Calculated properties

orthorhombic antimony selenoiodide (Pnma) by optB86b-vdW => cell volume per atom 31.7 Å3/atom; vs experiment: volume 31.15 Å³/atom (diffraction)
double perovskite cesium sodium bismuth chloride by HSE06 => cell volume per atom 33.1 Å3/atom; vs experiment: volume 31.87 Å³/atom (298 K, diffraction)
monoclinic BiO₁₂P₃Pb₃ (Cc) by r2SCANh => cell volume per atom 14.8 Å3/atom
D024 Pd₃Zr (P6₃/mmc) by r2SCAN => cell volume per atom 16.1 Å3/atom; vs experiment: volume 15.74 Å³/atom (diffraction)